Compound  Space group  System  experimental value  Theory  Remark  Result
trigonal Al₂B₂N₃As  P3m1  on the lattice of Ga2B2N3As  -  OFR2  -  density of states within about 0.2 eV of the Fermi level 0.184 states/eV per atom
monoclinic BaSbAs₂  C2/m  +6.75% shear strain between [010] and [100]  -  DFT-LDA  -  density of states within about 0.2 eV of the Fermi level 0.113 states/eV per atom
In4GaAlAs6  Cm  -  -  PET-MAD-S 1.6+D3(BJ) (machine-learned potential)  -  volume 26 Å³ per atom
monoclinic CsH₃Zn₂S₂O₁₀  C2/m  -  -  SevenNet-0 (machine-learned potential)  without LO-TO splitting  top optical phonon 3716 cm⁻¹
tetragonal Au₇Co  I4/mmm  -  -  HSE12s  -  density of states within about 0.4 eV of the Fermi level 0.233 states/eV per atom; largest spin moment on one atom 2.096 μB
cubic LaC₂  Fm-3m  -  -  LDA (VWN)  -  density of states within about 0.2 eV of the Fermi level 0.917 states/eV per atom; mean Fermi velocity 4.936 10⁵ m/s
orthorhombic Zn₂NiIr₂Zr₃Mg  Amm2  -  -  HSE03+SOC  -  density of states within about 0.2 eV of the Fermi level 0.558 states/eV per atom
BaTiH4  R-3m  -  -  MACE-MPA-0 (machine-learned potential)  -  elastic constant C44 33.03 GPa; Poisson's ratio (Hill average) 0.252; longitudinal speed of sound in a polycrystal 4.059 km/s; transverse speed of sound in a polycrystal 2.339 km/s; elastic Debye temperature 337.8 K
C14H16Cl2N2O6  P-1  at 8 GPa  C14H16Cl2N2O6 (P-1) at ambient pressure: volume 9.91 Å³/atom (180 K, diffraction)  r²SCAN+D3(BJ)-ATM  -  volume 7 Å³ per atom
orthorhombic NbKO₃  Amm2  at 2.5 GPa  -  r2SCAN meta-GGA  doubtful  hole mass (harmonic mean over directions) 1.593 m_e
hexagonal MoNbSeTe₃  P-6m2  -0.75% uniaxial strain along [1-100]  -  rev-vdW-DF2  -  volume 25 Å³ per atom
Y3Mg4Al2  C2/m  on the lattice of Y3In4Al2  -  r2SCAN meta-GGA  -  mean distance to the nearest neighbour 2.885 Å; mean distance from the Mg site to its 3 nearest neighbours 2.776 Å
rhombohedral GaIrRuCr  R3m  -1% uniaxial strain along [1-100]  -  r2SCAN meta-GGA  -  energy relative to the unstrained cell 1.605 meV/atom; uniaxial stress, positive in tension -3.863 GPa
KAuS2  Cmcm  -  -  r2SCAN meta-GGA  -  volume 32 Å³ per atom
monoclinic PbGe₂Cl₆  C2/m  -1% uniaxial strain along [100]  -  rev-vdW-DF2  -  mean electron mass 0.52 electron masses
orthorhombic Al₈Ni₂Nb  Immm  +3% biaxial strain in the (100) plane  -  r²SCAN+rVV10  -  volume 15 Å³ per atom